Simulation summary

GaP (P63/mmc) / PBE / formation energy: 0.02 eV per atom; vs lab value: GaP (sphalerite, F-43m): formation enthalpy -24.8 kcal/mol (298 K, from cell with red phosphorus, emf)
AuAg7InSb (Pm) / PBEsol / density: 10.54 g/cm³ / mean distance to the nearest neighbour: 2.833 Å / lattice constant a: 4.623 Å / lattice constant b: 2.978 Å / lattice constant c: 13.59 Å / β of the conventional cell: 90.82 °
Ge5Si5Sn2 (P3m1) / PET-OMat-S (machine-learned potential) / bulk modulus: 61 GPa
antimony tribromide (C2/m) / PBEsol+D3(BJ) / volume: 31.2 Å³ per atom; vs lab value: SbBr3 (P212121): volume 34.39 Å³/atom (diffraction)
La2CrNiO6 (Fm-3m) / r2SCAN / density: 7.009 g/cm³ / mean distance to the nearest neighbour: 2.075 Å / lattice constant a: 7.715 Å / mean distance from the Cr site to its 6 nearest neighbours: 1.906 Å
silver / PBE / density of states within about 0.2 eV of the Fermi level: 0.275 states/eV per atom / mean Fermi velocity: 13.94 10⁵ m/s / shear modulus (Hill average): 27.42 GPa / Young's modulus (Hill average): 74.73 GPa / elastic constant C11: 110.6 GPa / elastic constant C12: 81.06 GPa; vs lab value: shear modulus 30.3 GPa (fcc), Young's modulus 75.8 GPa (fcc, average), C11 122 GPa (fcc), C12 93.7 GPa (single crystal, 300 K, adiabatic)
trigonal selenium (P3221), biaxial ε_∥ = +0.8%, (0001) plane / r2SCAN+D3(BJ) / hole mass (harmonic mean over directions): 0.379 m_e / energy relative to the unstrained cell: -0.227 meV/atom / mean in-plane stress, positive in tension: 0.166 GPa; vs lab value: unstrained Se (trigonal, P3121): hole mass 1.4 m_e (density-of-states)
PtP2 (P-3m1) / r2SCAN+rVV10 (remark: doubtful) / mean Fermi velocity: 9.832 10⁵ m/s
Pt4GeSi (P-6m2) / PBE / volume: 15.6 Å³ per atom
GeO4Sn3, 2D form / r2SCAN+rVV10 / ionization energy: 5.69 eV
MoO6Te (P4/mmm), at 5 gigapascals / revTPSS (remark: doubtful) / density of states within about 0.2 eV of the Fermi level: 0.059 states/eV per atom
barium manganese nickel oxide Ba2MnNiO6 (P4/mmm) / revPBE / magnetic moment: 0.41 μB per atom